When RuLaBa₂O₆ (R3̄) (uniaxial strain ∥ [0001]: +2%) is calculated with MACE-MPA-0+D3(BJ) (machine-learned potential), the volume per atom is 15.9 Å3/atom. Measurements on unstrained RuLaBa2O6 (P-1) find a volume of 15.59 Å³/atom (diffraction).